- ScLaBiFeO$_6$ [R3, #146]: r²SCAN+rVV10 (remark: not the ground state) largest on-site spin moment 3.856 μB
- cubic strontium nickel tungstate [Fm$\bar{3}$m, #225]: DFT-HSE06 largest on-site spin moment 1.733 μB [measured: Sr2NiWO6 (I4/m): ordered moment = 1.9 μB (for Ni, give or take 0.2, at 1.5 K, by neutron diffraction, on a powder)]
- CuMnP$_2$O$_7$ [P2$_1$, #4]: DFT-r2SCAN largest on-site spin moment 4.500 μB
- Gd$_4$Pt$_{15}$Pd [P4/mmm, #123]: PBE+U largest on-site spin moment 6.880 μB
- MnCoSn$_2$O$_6$ [R3, #146], +3% biaxial strain in the (0001) plane, other dimensions held: DFT-PBE (remark: not the ground state) largest on-site spin moment 4.425 μB, direction-averaged in-plane stress σ$_{ip}$ (positive for tension) 10.65 GPa
- GdTl9Se2Te4 [I4/m]: PBE+U largest on-site spin moment 6.880 μB
- PdCrO2 [C2/m], -1.5% uniaxial strain along [010]: DFT-PBE largest on-site spin moment 2.623 μB, E(ε) − E(0) 1.882 meV atom⁻¹, uniaxial tensile stress (negative in compression) -3.370 GPa [measured: PdCrO2 (R-3m): ordered moment = 2.2 μB (for Cr, at 2 K, by neutron diffraction, on a single crystal)]
- Ca$_3$Mn$_2$O$_7$ [Cmcm, #63], -2.4% biaxial strain in the (001) plane: DFT-PBEsol largest on-site spin moment 2.587 μB, direction-averaged in-plane stress σ$_{ip}$ (positive for tension) -8.922 GPa
- Mg$_2$YVO$_6$ [Cmcm, #63]: DFT-r2SCAN largest on-site spin moment 0.000 μB
- EuAg$_3$Hg$_2$ [Cmmm, #65]: LDA (VWN) largest on-site spin moment 6.780 μB
- Cs$_3$Mn$_2$F$_7$ [I4/mmm, #139]: DFT-r2SCAN largest on-site spin moment 4.610 μB
- Sr$_2$Mn$_2$O$_5$ [Pbam, #55], spins ferromagnetic: PBEsol+U largest on-site spin moment 3.725 μB [measured: Sr2Mn2O5 (Pbam): ordered moment = 3.44 μB (for Mn, 20 K, neutron powder diffraction)]
- elpasolite Rb$_2$KCrF$_6$: DFT-PBE largest on-site spin moment 2.536 μB
- TiVO$_4$ [Cm, #8], +2% uniaxial strain along [010]: DFT-PBE largest on-site spin moment 0.999 μB, E(ε) − E(0) 3.153 meV atom⁻¹, uniaxial tensile stress (negative in compression) 4.434 GPa
- K$_2$VO$_3$F [Pnma, #62]: PBE+U largest on-site spin moment 0.000 μB
- Cr$_3$Mn$_3$P$_2$ [C2, #5]: DFT-PBE largest on-site spin moment 1.560 μB
- KBa2Fe3O6 [Fmmm]: DFT-r2SCAN largest on-site spin moment 3.520 μB
- Cu$_2$Sc$_3$GaO$_8$ [R$\bar{3}$m, #166], +3% biaxial strain in the (11-20) plane, other dimensions held: DFT-HSE06 largest on-site spin moment 0.800 μB
- cesium cobalt trichloride [R$\bar{3}$m, #166]: DFT-PBEsol (remark: not the ground state) largest on-site spin moment 2.476 μB [measured: CsCoCl3 (P63/mmc): ordered moment = 3.11 μB (single crystal, for Co, neutron diffraction)]
- LiCaMnF$_6$ [Cc, #9]: PBE+U largest on-site spin moment 3.820 μB
- MnBi2Te4 [R-3m]: rev-vdW-DF2 largest on-site spin moment 4.163 μB [measured: ordered moment = 4.04 μB (for Mn, 10 K, neutron powder diffraction)]
- cubic double perovskite Ba$_2$MgOsO$_6$, at 3 GPa: HSEsol largest on-site spin moment 0.924 μB
- copper cobalt tin sulfide [Fmm2, #42], +3% uniaxial strain along [001], other dimensions held: DFT-PBEsol largest on-site spin moment 1.876 μB, E(ε) − E(0) 4.538 meV atom⁻¹, uniaxial tensile stress (negative in compression) 2.952 GPa
- magnesium ferrite [I4$_1$/amd, #141], -2.4% uniaxial strain along [100], other dimensions held: WC largest on-site spin moment 3.824 μB [measured: MgFe2O4 (spinel, Fd-3m): ordered moment = 3.89 μB (for Fe, Fe3+ on tetrahedral A site, 14 mol% Mg on A sites, neutron diffraction)]
- Ba$_5$V$_2$Cr$_3$O$_{14}$ [P3m1, #156]: DFT-r2SCAN largest on-site spin moment 2.710 μB
- SrCr2B2O7 [C2]: PBE+U largest on-site spin moment 2.850 μB
- CdNiF$_4$ [I4/mcm, #140]: DFT-r2SCAN largest on-site spin moment 1.770 μB
- O3-NaCrO2 [R-3m]: DFT (LDA) largest on-site spin moment 2.783 μB
- Cs2CoC2O6 [Fdd2]: DFT-r2SCAN largest on-site spin moment 2.630 μB
- rutile chromium dioxide, started as rutile: HSEsol largest on-site spin moment 2.310 μB
- BaCo$_2$Si$_2$O$_8$ [P1, #1]: PBE+U largest on-site spin moment 3.070 μB
- H$_2$FeO$_2$, freestanding sheet, -0.5% biaxial strain in its plane: r²SCAN+rVV10 largest on-site spin moment 3.671 μB